[PBEsol] Sn2CSe6 in C222, No. 21, under 4.5 GPa: volume = 28.8 Å3/atom
[PBEsol] Yb2RbTlS2Se2 in R3m, No. 160, ε_biax = -3.6% in the (0001) plane, all other strains zero: E_strained − E_unstrained = 21.81 meV per atom, ⟨σ_∥⟩ (tension positive) = -4.030 GPa
[PBE+D3(BJ)] Li3Ag intermetallic in Fm-3m, No. 225, +1.6% equibiaxial strain in (001): volume = 15.2 Å3/atom
[SevenNet-0 (machine-learned potential)] CdZn3O4 in P3m1: volume = 13.5 Å3/atom
[PBE+D3(BJ)] HfZrV2S8 in P2/m: magnetization M = 0.17 μB per atom
[PET-MAD-S 1.6 (machine-learned potential)] zinc-blende GaAs in F-43m: volume = 22.8 Å3/atom [experimental value: volume = 22.59 Å³/atom (diffraction)]
[PET-OMat-S (machine-learned potential)] Sn3Ge2C in P3m1, No. 156: volume = 23.9 Å3/atom
[SevenNet-l3i5 (machine-learned potential)] Ti3AlN4 in Pm-3m: B_0 = 285 GPa
[LDA] gallium vanadium carbide GaVC2 in P3m1, No. 156, +2.4% equibiaxial strain in (0001): DOS within ~0.2 eV of E_F = 0.297 states/eV per atom
[PBEsol] strontium aluminum titanium oxide SrAl2TiO6 in P4/mmm, No. 123 (remark: doubtful: it includes the strain energy of another functional's geometry): heat of formation = -2.67 eV per atom
[PBE] Sr2Mg3As2O2 in I4/mmm, No. 139 (remark: doubtful: it includes the strain energy of another functional's geometry): heat of formation = -1.66 eV per atom
[PET-MAD-S 1.6 (machine-learned potential)] nickeline (NiAs) in P63/mmc, +1.5% uniaxial strain along [11-20]: E_strained − E_unstrained = 1.385 meV per atom, tension-positive uniaxial stress = 2.174 GPa
[PBE] B2 ScPt in Pm-3m: B_0 = 138 GPa
[rigid-ion Morse (force field)] Sn2GeSiO8 in C2/m, No. 12: transverse elastic wave velocity in the polycrystal = 4.408 km/s, Debye temperature Θ_D from the average sound velocity = 670.3 K
[LDA] MgB2TiO6 in R-3, No. 148: volume = 8.8 Å3/atom
[MACE-MPA-0 (machine-learned potential)] Ni2GeSi in P21/m, +1.6% biaxial strain in the (100) plane: volume = 13.1 Å3/atom
[WC] L12 Au3Cu: mean Fermi velocity ⟨v_F⟩ = 9.359 10⁵ m/s
[PBEsol] AgCuAl4 intermetallic in P4/mmm, No. 123: volume = 17.3 Å3/atom
[r2SCAN] K2NiF4-type Sr2TiO4: density ρ = 4.985 g/cc, average nearest-neighbor distance = 2.113 Å, a = 3.894 Å, lattice constant c = 12.61 Å, average of the 6 shortest interatomic distances from the Ti site = 1.962 Å [experimental value: density = 4.7 g/cm³, a = 3.88, c = 12.6 Å (K2NiF4 type, X-ray diffraction)]
[r2SCAN] w-BN: lowest optical phonon frequency at Γ (imaginary shown as negative) = 487.4 1/cm, average ε_∞ = 4.461, static refractive index n(0) averaged over directions = 2.112, n_e − n_o = 0.035 [experimental value: BN (cubic, F-43m): refractive index = 2.12; BN (hexagonal layered (hBN), P63/mmc): size of the birefringence = 0.9 (single crystal, at 250 nm, optically negative, imaging spectroscopic ellipsometry); BN (zincblende, F-43m): electronic permittivity = 4.46 (300 K)]
[PBEsol] CoAg intermetallic in P3m1, No. 156, -1.5% equibiaxial strain in (0001): DOS within ~0.2 eV of E_F = 0.520 states/eV per atom, mean Fermi velocity ⟨v_F⟩ = 5.277 10⁵ m/s, spin polarization near the Fermi level = -42.51 %, maximum local spin moment = 1.767 μ_B, E_strained − E_unstrained = 7.040 meV per atom, ⟨σ_∥⟩ (tension positive) = -5.621 GPa
[PBE+D3(BJ)] NbW3S7Se in Cm, -1% uniaxial strain along [100]: volume = 17.8 Å3/atom
[r2SCAN] lutetium vanadium chromium oxide LuV4Cr3O12 in C2/m, No. 12: magnetization M = 0.15 μB per atom
[SevenNet-0 (machine-learned potential)] AuTlS2 in P3m1 (remark: doubtful: it includes the strain energy of another functional's geometry): heat of formation = -0.08 eV per atom